First-principles data

Crystal & Space group & System & Method & Computed smallest valence-to-conduction band gap at the same k-point [eV] & measured \\
\hline
ordered Al$_{0.5}$Sc$_{0.25}$In$_{0.25}$N & P2/m, monoclinic & uniaxial [001] strain of +2.4% & PBE0 & 3.840 & - \\
SiC & P3m1 & - & PBE & 2.858 & SiC (3C, F-43m): smallest direct gap = 6.0 eV (298 K) \\
Ge4 O16 Si2 Sn1 Zr1 & Cm, monoclinic & uniaxial [001] strain of -1.6% & optB88-vdW & 2.033 & - \\
LiNbO3-type ZnGeO3 & R3c & - & HSE06@PBE & 3.490 & - \\
Bi1 K1 O6 Zr2 & Pmm2, orthorhombic & uniaxial [010] strain of +1.2% & PBE & 3.274 & - \\
ordered Hf$_{0.5}$Zr$_{0.25}$Ti$_{0.25}$O$_2$ & P$\bar{4}$2m, tetragonal & - & PBE & 3.460 & - \\
Ag1 Te1 Tl1 & Pnma, orthorhombic & - & PBEsol & 0.626 & - \\
orthorhombic silicon diphosphide & Pbam, orthorhombic & sheared by +1.5% between the [010] and [001] axes & HSE06@PBE & 1.852 & unstrained SiP2 (Pbam): optical gap = 1.89 eV (300 K, optical absorption) \\
CsNbO3 & Pm-3m & - & rSCAN & 1.708 & - \\
Sn2PbZrO6 & Fm-3m & - & HSE06@PBE & 2.857 & - \\
InYAl2N4 & P-42m & +1% biaxial strain in the (110) plane & HSE06@PBE & 2.837 & - \\
As1 F1 Sn2 & Pmn2$_1$, orthorhombic & - & GW (G0W0@PBEsol) & 1.069 & - \\
In1 N6 Sc4 Y1 & Cm, monoclinic & sheared by +1.2% between the [010] and [001] axes & PBEsol & 0.954 & - \\
LiHS & Ama2 & +2.25% shear strain between [001] and [010] & PBE+D3 & 3.359 & - \\
ordered Al$_{0.5}$Ga$_{0.5}$P$_{0.75}$As$_{0.25}$ & Pm, monoclinic & - & GW (G0W0@PBE) & 2.138 & - \\
Cd1 O4 Sn3 & P4mm, tetragonal & using the MgSn$_3$O$_4$ cell parameters & LAK & 1.310 & - \\